DFT results

When C18H18O2S2 (P21/c) is calculated with r2SCAN with spin–orbit coupling, the r²SCAN energy gap with spin-orbit interaction is 3.18 eV. We ran r2SCAN with spin–orbit coupling on Br8Ca3Tl2 (C2/m) and found that its r²SCAN energy gap with spin-orbit interaction is 4.12 eV. We ran r2SCAN with spin–orbit coupling on YAgS2 (P3m1) and found that its r²SCAN energy gap with spin-orbit interaction is 2.49 eV. When CdNa4O6Te (C2) is calculated with r2SCAN with spin–orbit coupling, the r²SCAN energy gap with spin-orbit interaction is 2.58 eV. We ran r2SCAN with spin–orbit coupling on RaGeTeO6 (P-6c2) and found that its r²SCAN energy gap with spin-orbit interaction is 3.58 eV. When Hf4O12Pd3Sr (Im-3) is calculated with r2SCAN with spin–orbit coupling, the r²SCAN energy gap with spin-orbit interaction is 1.47 eV. When OSZn2 (I-42d) is calculated with r2SCAN with spin–orbit coupling, the r²SCAN energy gap with spin-orbit interaction is 1.72 eV. In experiments on ZnO0.5S0.5 (alloy), the band gap is 2.6 eV (films by pulsed laser deposition and ALD). We ran r2SCAN with spin–orbit coupling on mullite-type Al2Bi2Ga2O9 and found that its r²SCAN energy gap with spin-orbit interaction is 3.10 eV. We ran r2SCAN with spin–orbit coupling on LiCaBr3 (P21/m) and found that its r²SCAN energy gap with spin-orbit interaction is 5.13 eV. We ran r2SCAN with spin–orbit coupling on AlPS4 (C2/m) and found that its r²SCAN energy gap with spin-orbit interaction is 2.31 eV. When AgBiO8W2 (C2/m) is calculated with r2SCAN with spin–orbit coupling, the r²SCAN energy gap with spin-orbit interaction is 2.42 eV. When BiO3Pd (P21/m) is calculated with r2SCAN with spin–orbit coupling, the r²SCAN energy gap with spin-orbit interaction is 0.62 eV. We ran r2SCAN with spin–orbit coupling on Cl2PdS4Se2 (P-1) and found that its r²SCAN energy gap with spin-orbit interaction is 1.47 eV. When Rb3TcH8 (I-42m) is calculated with r2SCAN with spin–orbit coupling, the r²SCAN energy gap with spin-orbit interaction is 2.53 eV. We ran r2SCAN with spin–orbit coupling on K3Ta3O6(BO3)2 (P-62m) and found that its r²SCAN energy gap with spin-orbit interaction is 3.22 eV. As measured, it has an optical gap of 4.2 eV (at an unstated temperature). When AsCoO4 (Imma) is calculated with r2SCAN with spin–orbit coupling, the r²SCAN energy gap with spin-orbit interaction is 1.96 eV. We ran r2SCAN with spin–orbit coupling on Cs2F6INa (P-1) and found that its r²SCAN energy gap with spin-orbit interaction is 3.61 eV. We ran r2SCAN with spin–orbit coupling on scheelite-type LaMo2NaO8 (I-4) and found that its r²SCAN energy gap with spin-orbit interaction is 3.93 eV. We ran r2SCAN with spin–orbit coupling on P2N6H10S (P21/c) and found that its r²SCAN energy gap with spin-orbit interaction is 4.83 eV. When LiAc2NbO6 (P21/c) is calculated with r2SCAN with spin–orbit coupling, the r²SCAN energy gap with spin-orbit interaction is 3.98 eV. We ran r2SCAN with spin–orbit coupling on K4Li2TiGe4O13 (P4nc) and found that its r²SCAN energy gap with spin-orbit interaction is 4.34 eV. When K4Na2BiSb (P-6m2) is calculated with r2SCAN with spin–orbit coupling, the r²SCAN energy gap with spin-orbit interaction is 0.20 eV. We ran r2SCAN with spin–orbit coupling on AgLaSe3Sr (P21/m) and found that its r²SCAN energy gap with spin-orbit interaction is 1.53 eV. When C20H11ClN2O2 (P-1) is calculated with r2SCAN with spin–orbit coupling, the r²SCAN energy gap with spin-orbit interaction is 2.84 eV. We ran r2SCAN with spin–orbit coupling on K2Zr2O5 (Pnna) and found that its r²SCAN energy gap with spin-orbit interaction is 4.53 eV. When CuC3NH4I (P-1) is calculated with r2SCAN with spin–orbit coupling, the r²SCAN energy gap with spin-orbit interaction is 1.06 eV. When CsLuSe2 (R-3m) is calculated with r2SCAN with spin–orbit coupling, the r²SCAN energy gap with spin-orbit interaction is 1.95 eV. When InSbSr2Te5 (Cmc21) is calculated with r2SCAN with spin–orbit coupling, the r²SCAN energy gap with spin-orbit interaction is 0.85 eV. We ran r2SCAN with spin–orbit coupling on Cl3SbSr3 (Pm-3m) and found that its r²SCAN energy gap with spin-orbit interaction is 1.83 eV. We ran r2SCAN with spin–orbit coupling on Ag2Br6CaCs2 (C2/m) and found that its r²SCAN energy gap with spin-orbit interaction is 3.05 eV. When C3H5ClCu2N4S (C2/c) is calculated with r2SCAN with spin–orbit coupling, the r²SCAN energy gap with spin-orbit interaction is 2.33 eV. We ran r2SCAN with spin–orbit coupling on C8H8Cl2N4Zn (Ccce) and found that its r²SCAN energy gap with spin-orbit interaction is 2.50 eV.